We ran r2SCAN meta-GGA on YPt2AlSi in P4/nmm and found that its formation energy is -1.22 eV atom⁻¹.
When Nb3Al3C in Fd-3m is calculated with r2SCAN meta-GGA, the formation energy is -0.51 eV atom⁻¹.
We ran r2SCAN meta-GGA on RhIrPt2 in Pmm2 and found that its formation energy is 0.01 eV atom⁻¹.
We ran r2SCAN meta-GGA on Li7Sn2 in Cmmm and found that its formation energy is -0.41 eV atom⁻¹. Experiment gives it a formation enthalpy of -366.3 kJ/mol (powder, 298 K).
When CsAgGa2Br8 in P-3 is calculated with r2SCAN+rVV10, the formation energy is -1.10 eV atom⁻¹.
When Sc2InAlC in P4/mmm is calculated with r2SCAN meta-GGA, the formation energy is -0.58 eV atom⁻¹.
We ran r2SCAN meta-GGA on La3YS4 in Cmmm and found that its formation energy is -2.38 eV atom⁻¹.
We ran r2SCAN meta-GGA on Ti3CrPt12 in P4/mmm and found that its formation energy is -0.79 eV atom⁻¹.
We ran r2SCAN+rVV10 on (NH4)2Zn2P6O18·8H2O in P-1 and found that its formation energy is -1.51 eV atom⁻¹.
We ran r2SCAN meta-GGA on Ce2CuSbS5 in Ima2 and found that its formation energy is -1.47 eV atom⁻¹.
When α-LiGaSiO4 is calculated with r2SCAN meta-GGA, the formation energy is -2.60 eV atom⁻¹.
When Sr2Cu5Zn5 in Pmmm is calculated with r2SCAN meta-GGA, the formation energy is -0.16 eV atom⁻¹.
We ran r2SCAN meta-GGA on IrAu2Zn6 in C2/m and found that its formation energy is -0.24 eV atom⁻¹.
When La3Cu2Sn2 in Immm is calculated with r2SCAN meta-GGA, the formation energy is -0.60 eV atom⁻¹.
When Y6Zn2S in P21/c is calculated with r2SCAN meta-GGA, the formation energy is -0.66 eV atom⁻¹.
When Cs3Sn2I4Br3 in Imm2 is calculated with r2SCAN+rVV10, the formation energy is -1.30 eV atom⁻¹.
When RbBa2NpO5 in Immm is calculated with r2SCAN+U, the formation energy is -2.95 eV atom⁻¹.
We ran r2SCAN meta-GGA on Ca5MnP4 in Cm and found that its formation energy is -1.21 eV atom⁻¹.
When YPd4CuSn2 in R-3m is calculated with r2SCAN meta-GGA, the formation energy is -0.60 eV atom⁻¹.
When SrPt5Ga3 in Cmcm is calculated with r2SCAN meta-GGA, the formation energy is -0.75 eV atom⁻¹.
When C10H24CuN4O14 in P-1 is calculated with r2SCAN+rVV10, the formation energy is -0.73 eV atom⁻¹.
When Ca2MgZn3Sn4 in P-4m2 is calculated with r2SCAN meta-GGA, the formation energy is -0.35 eV atom⁻¹.
When CsCe2AgS5 in I4/mcm is calculated with r2SCAN+rVV10, the formation energy is -1.66 eV atom⁻¹.
We ran r2SCAN+U on NaLiTi2O4 in P1 and found that its formation energy is -2.77 eV atom⁻¹.
When CsCdAsO4 in R-3 is calculated with r2SCAN meta-GGA, the formation energy is -1.64 eV atom⁻¹.
When Cs3GaBi2 in Ibam is calculated with r2SCAN+rVV10, the formation energy is -0.48 eV atom⁻¹.
We ran r2SCAN meta-GGA on Eu2CrH6 in Fm-3m and found that its formation energy is -0.50 eV atom⁻¹.
When Hf4InGaC2 in P-6m2 is calculated with r2SCAN meta-GGA, the formation energy is -0.83 eV atom⁻¹.
We ran r2SCAN meta-GGA on Y2NbRu2 in Immm and found that its formation energy is -0.33 eV atom⁻¹.
When Cu3Cr8SnS16 in R3m is calculated with r2SCAN meta-GGA, the formation energy is -0.90 eV atom⁻¹.
We ran r2SCAN meta-GGA on Sr2Ga3Si2 in C2/m and found that its formation energy is -0.39 eV atom⁻¹.
We ran r2SCAN meta-GGA on Ti2MoFe5B2 in P4/mbm and found that its formation energy is -0.22 eV atom⁻¹.